First-principles data

Na$_3$SiTe$_3$ in C2/m by r2SCAN meta-GGA => volume 30.9 Å³/atom; vs measured: Na3SiTe3 (P21/c): volume 30.87 Å³/atom (diffraction)
Ta$_2$MoSi$_2$C$_5$ in P3m1, P3m1 ordering, 43% unlike pairs by r2SCAN meta-GGA => lattice constant a 3.215 Å, lattice constant c 13.82 Å, density 7.706 g/cm³, mean distance to the nearest neighbour 1.961 Å